Crystal; Symmetry; System; Functional; Atomic volume [Å³ per atom]; expt.
GdCu₂MnO₆; C2/m; -; r2SCAN; 12; -
TaCrB₃; Cmcm; NM calculation; PBE; 9; -
Lu₅Tl₃; P6₃/mcm; -; r2SCAN; 27; -
Co₂PtO₆; P-31m; -; r2SCAN; 11; -
KCuPtSe₃; Cmcm; -; PBE; 24; -
KFe₄O₇; P312; -; r2SCAN+U; 13; -
Th2Ir5B4; Fmmm; -; r2SCAN; 14; -
NaErO₂; C2/c; -; PBE; 14; volume 13.45 Å³/atom (diffraction)
CsTl2I2Cl; I4/mmm; -; r2SCAN+rVV10; 42; -
Nb₂NS₂; P6₃/mmc; -; r2SCAN+rVV10; 16; -
Ra₂AcTaO₆; Fm-3m; -; r2SCANh; 17; -
CeB3; P2/m; -; PBE; 12; -
La₂MgPtO₆; P2₁/c; -; r2SCAN+rVV10; 12; -
AgPbCuMn₂Te₄; Cmc2₁; -; r2SCAN; 30; -
LiCrMnGe; F-43m; -; r2SCAN; 14; -
Nb₄Co₈Al₃Si; P4/mmm; -; r2SCAN; 13; -